Computed values

At the DFT-PBEsol level, cubic ZnCd3Se4 (#215) shows a calculated energy band gap of 0.61 eV.

According to DFT-PBEsol, Ge3Si3N8 (Pm) (-2.25% uniaxial strain along [010]) has a maximum first-shell bond length around silicon of 1.758 angstrom and a mean lateral strain ε_lat of 0.449 %.

According to DFT (LDA), trigonal SiGe (#156) (remark: without LO-TO splitting) has a highest phonon wavenumber at q = 0 (without LO–TO splitting) of 489 cm⁻¹. In experiments on Si0.5Ge0.5 (diamond-type random alloy, Fd-3m), the highest zone-centre phonon is 490 cm⁻¹ (film, 300 K, Raman scattering).

At the DFT-PBEsol level, Sc2InN3 (I4/mmm) (+1.5% uniaxial strain along [110], other dimensions held) shows an E(ε) − E(0) of 2.520 meV per atom and a tension-positive uniaxial stress of 5.058 GPa.

At the DFT (LDA) level, cubic La3Al (#221) shows a DOS near EF (about ±0.2 eV) of 1.193 states/eV per atom, a ⟨vF⟩ of 3.707 10⁵ m/s, an arithmetic mean of the Voigt and Reuss shear moduli of 22.32 GPa, an isotropic Young's modulus in the Voigt–Reuss–Hill (VRH) scheme of 57.47 GPa, a single-crystal elastic constant C11 of 66.00 GPa and a single-crystal elastic constant C12 of 34.56 GPa.

According to DFT (LDA), HfP (P63/mmc) has a volume per atom of 17.6 Å3/atom.

According to DFT-PBEsol, 8H-ZnS (P63mc) has a calculated energy band gap of 2.10 eV. In experiments on it, the band gap is 3.83 eV (8H).

At the PBE+D3(BJ) level, orthorhombic AlB5As6 (#38) shows a ρ of 3.961 g/cm3, a mean NN distance of 1.979 angstrom, a cell length a of 7.031 angstrom, a cell length b of 3.452 angstrom, a c of 18.33 angstrom and a mean distance between the As site and its first-shell neighbors of 1.977 angstrom.

At the PBE+D3(BJ) level, WNb3S7Se (P3m1) (at 6 GPa) shows a cell length a of 3.217 angstrom, a c of 22.93 angstrom, a ρ of 6.188 g/cm3, a mean NN distance of 2.437 angstrom, a min. S–1NN distance of 2.409 angstrom and a maximum first-shell bond length around sulfur of 2.437 angstrom.

At the DFT (r2SCAN) level, orthorhombic AgTlS (#62) shows a polycrystalline transverse sound velocity of 1.175 km/s and a θD from elastic constants of 135.8 K.

At the DFT-PBE level, Mn4CoP (P4/mcc) (remark: doubtful) shows a ρ of 7.897 g/cm3.

At the DFT-PBEsol level, tetragonal ZrSiS (zirconium silicon sulfide) (#129) (under biaxial strain of +2.4% in the (001) plane) shows an out-of-plane strain normal to (001) of -1.312 %.